formula  symmetry  system  method  result  observed
RbLiHPO3  C2, No. 5  -  r2SCAN+rVV10  bulk modulus B0 36 GPa  -
ThTe2Br2  C2/m  -  r2SCAN+rVV10  crystallographic density Dx 6.09 g/cm³; decomposition energy ΔEd (compound minus competing phases) 14 meV atom⁻¹; cohesive energy Ec 4.30 eV/atom  -
Tl2SnCl4F2  I4/mmm, No. 139  (101) face  r2SCAN+rVV10  semilocal ionization energy 7.85 eV; semi-local DFT electron affinity (EA) 3.89 eV  -
ZnInGaO4  R3m, No. 160  (11-20) face  the study of adsorption in HSE06 (starting from r2SCAN's structures)  adsorption energy E_ads of CO calculated with the HSE06 hybrid functional -1.02 eV  -
scheelite-type GdVO4  -  -  r2SCAN  bulk modulus B0 151 GPa  GdVO4 (I41/amd): bulk modulus = 114.6 GPa (powder, ultrasonic measurements)
In4SbS3  I4/mmm, No. 139  -  r2SCAN+rVV10  bulk modulus B0 67 GPa  -
HfSnO4  Cmmm, No. 65  -  r2SCAN+rVV10  total (electronic + ionic) dielectric constant used for polaron modeling 16.2; average LO phonon energy 76 meV  -
Hf3AlN  Cmcm, No. 63  -  r2SCAN  V/N 17 Å³/atom  -
BiScO4  P2/c, No. 13  -  HSE06  calculated minimum vertical gap between the valence and conduction bands 2.82 eV; calculated band gap with SOC 2.83 eV; crystallographic density Dx 7.04 g/cm³  -
Pt4Cu3Ge  P4/mmm  -  r2SCAN  bulk modulus B0 204 GPa  -
V3GaC  Cmcm, No. 63  -  r2SCAN  bulk modulus B0 195 GPa  -
Lu2Si2O7  P43212, No. 96  -  r2SCAN  crystallographic density Dx 6.70 g/cm³; decomposition energy ΔEd (compound minus competing phases) 9 meV atom⁻¹; cohesive energy Ec 6.92 eV/atom  Lu2Si2O7 (thortveitite type, monoclinic, C2/m): density = 6.23 g/cm³
BaY2S4  Pnma  -  an optimally tuned hybrid (PBE-based, with a spin-orbit correction)  calculated energy difference ΔEg between the smallest direct and fundamental band gaps using the optimally tuned (OT) hybrid 0.00 eV  -
LaNi2Ga5  Immm, No. 71  (103) face  RPBE  energy of hydrogen adsorption with the revised Perdew–Burke–Ernzerhof (RPBE) functional -0.09 eV; energy of sulfur adsorption with the revised Perdew–Burke–Ernzerhof (RPBE) functional -1.28 eV; difference in energy of adsorption (H minus S) at the GGA-RPBE level 1.19 eV  -
ecandrewsite (ZnTiO3)  -  point defect Al(i)  the study of a defect (r2SCAN, against HSE06's band edges)  defect formation energy E_f (EF at midgap, most favorable chemical potentials) -0.51 eV; formation energy of the interstitial with the Fermi level at midgap, referenced to the pure element -4.11 eV  -
Y3SiN2  P63/mmc, No. 194  (10-10) face  r2SCAN  γ_surf 1.0 J/m2  -
V2SiO5  P-1, No. 2  -  r2SCANh  calculated minimum vertical gap between the valence and conduction bands 2.23 eV; crystallographic density Dx 4.22 g/cm³; decomposition energy ΔEd (compound minus competing phases) 15 meV atom⁻¹  -
BiCo2O6  P-31m  -  r2SCAN+rVV10  V/N 10 Å³/atom  -
Sr6Mg23  Fm-3m  -  r2SCAN  bulk modulus B0 30 GPa  -
Nb2MoB2  P4/mbm, No. 127  (301) face  r2SCAN  γ_surf 3.4 J/m2  -
Rb2Ba6Sb5HO  I4/mcm, No. 140  -  r2SCAN  modulus of elasticity in shear 16 GPa; E 40 GPa  -
hexagonal close-packed Ti  -  non-spin-polarized  r2SCAN  V/N 17 Å³/atom  Ti (P63/mmc): volume = 17.66 Å³/atom (diffraction)
KBaBiO4  P4/nmm, No. 129  -  r2SCAN+rVV10  crystallographic density Dx 6.22 g/cm³; decomposition energy ΔEd (compound minus competing phases) 21 meV atom⁻¹; cohesive energy Ec 4.32 eV/atom  -
AgAsO3  C2/c, No. 15  -  DD-r2SCANH with spin-orbit coupling  calculated energy band gap 3.4 eV  -